- Hg2Zn4TeSSe4 (space group C2, #5): DFT (r2SCAN) average volume per atom 25.2 Å3/atom
- CaBi2HfO6 (space group R3), -3.6% biaxial strain in the (0001) plane: BEEF-vdW average volume per atom 14.9 Å3/atom
- CsF2 (space group I4/mmm, #139): HISS average volume per atom 21.2 Å3/atom
- TaIr2Cu (space group I4/mmm, #139), under biaxial strain of +0.8% in the (001) plane: PET-MAD-S 1.6 (machine-learned potential) average volume per atom 14.7 Å3/atom
- Ba2IBr3 (space group P-4m2): MACE-MPA-0 (machine-learned potential) average volume per atom 42.0 Å3/atom
- CdBe3S3Se (space group Pmm2, #25), uniaxial [100] strain of -3%: hybrid DFT (HSE06) average volume per atom 17.1 Å3/atom
- FePtNi (space group I4mm): PET-OMat-S (machine-learned potential) average volume per atom 12.9 Å3/atom
- Sc3HfN4 (space group Cmmm, #65): MACE-MPA-0 (machine-learned potential) average volume per atom 11.4 Å3/atom
- stannite Cu2CdSnTe4, uniaxial [100] strain of +2.25%: DFT (LDA) average volume per atom 28.4 Å3/atom
- ordered W0.5Mo0.5Se2 (space group Cm, #8): vdW-DF-cx average volume per atom 20.2 Å3/atom
- Pd5ZnAs (space group P4/mmm, #123): DFT-PBEsol average volume per atom 15.0 Å3/atom
- K2Li2SnSe4 (space group C2/m, #12): PET-OMat-S (machine-learned potential) average volume per atom 25.7 Å3/atom
- wulfenite (PbMoO4), 3 GPa: DFT-PBEsol average volume per atom 14.2 Å3/atom [experiment: PbMoO4 (I41/a) at ambient pressure: volume 14.88 Å³/atom (diffraction)]
- CuGaSe2 (space group P-4m2, #115): rVV10 average volume per atom 23.2 Å3/atom [experiment: CuGaSe2 (I-42d): volume 21.76 Å³/atom (293 K, diffraction)]
- ordered Si0.75Ge0.25O2 (space group Pmmm, #47): DFT (r2SCAN) average volume per atom 8.2 Å3/atom
- Ir2CuPtAl4 (space group C222, #21): DFT-PBEsol average volume per atom 13.7 Å3/atom
- NiSn (space group P6_3/mmc, #194): r2SCAN+rVV10 average volume per atom 16.8 Å3/atom [experiment: volume 18.18 Å³/atom (diffraction)]
- CdHg5Se2Te4 (space group Cm), at 1 GPa: DFT (r2SCAN) average volume per atom 32.6 Å3/atom
- KLiTe (space group P-6m2): BLYP average volume per atom 34.0 Å3/atom [experiment: KLiTe (P4/nmm): volume 30.12 Å³/atom (diffraction)]
- CdHg4S2Se3 (space group Imm2): mBEEF average volume per atom 28.2 Å3/atom
- Ag2CdZn3Al2S8 (space group P1): DFT-PBEsol average volume per atom 20.6 Å3/atom
- NaLi2As (space group R3m): hybrid DFT (HSE06) average volume per atom 20.9 Å3/atom
- MgCd2HgS4 (space group Pm, #6): DFT (LDA) average volume per atom 24.0 Å3/atom
- Ba2MoCuN (space group P4/mmm, #123): MACE-MPA-0 (machine-learned potential) average volume per atom 26.7 Å3/atom